DFT results

- MgO, temperature: 300: hybrid DFT (HSE06) lattice thermal conductivity along the most conductive direction at 300 K from the Boltzmann transport equation with HSE06 54.32 W/m-K, mean lattice contribution to the thermal conductivity at 300 K with all elements monoisotopic (Boltzmann equation, HSE06) 61.04 W/m-K, relative contribution of four-phonon processes to the scattering of heat-carrying modes at 300 K, from the Boltzmann transport equation with HSE06 10.6 %, phonon MFP at 50% of cumulative κ_L at 300 K from the HSE06 Boltzmann transport equation 41.8 nm, BTE-calculated a-axis lattice thermal conductivity κ_L at T = 300 K at the HSE06 level 54.32 W/m-K, BTE-calculated LTC along the b axis at 300 K using HSE06 54.32 W/m-K; vs measured: thermal conductivity 36 W/(m K) (filler material)
- Ru2GeP(10-1) slab (P2_1/m): DFT (r2SCAN) E_vac − E_F 5.14 eV
- TaTe4I (P-1): G₀W₀@r²SCAN (with r²SCAN's spin-orbit coupling added) calculated direct QP gap (G₀W₀+SOC) 0.60 eV, calculated minimum direct gap minus fundamental gap from G0W0 with spin-orbit coupling 0.02 eV
- AlCaLiN2 (P2_1/c): DFT (r2SCAN) crystallographic density D_x 2.98 g cm⁻³, energy above the convex hull of competing phases -24 meV/atom, energy of cohesion 4.59 eV per atom
- Cd3SrO4 (Cmmm): r²SCAN0, of the electrons alone, at long wavelengths optical anisotropy Δn 0.017, RI 2.086
- Be2GeSiN4 (Pc): hybrid DFT (HSE06) calculated smallest direct gap 6.11 eV
- Co3Fe2Mn(0001) slab (P-3m1): DFT (r2SCAN) surface energy γ 2.88 J/m^2
- Al2GaN3 (Cm): G₀W₀@r²SCAN calculated G0W0 band gap used for the scissor correction of the spectrum 5.27 eV; vs measured: Al2GaN3 (alloy, P63mc): band gap 4.87 eV (film, optical transmittance and reflectance)